First-principles data

With GW (G₀W₀@PBEsol), we obtain for aluminum hydride (AlH$_{3}$) (space group No. 167) (10 GPa) a calculated energy gap of 4.5 eV. When AlH3 (R-3c) at ambient pressure is measured, the optical gap is 3.72 eV (powder, UV-vis diffuse reflectance absorption edge).
With HSE06, we obtain for Be$_{4}$HgS$_{3}$Se$_{2}$ (space group No. 44) a calculated energy gap of 2.9 eV.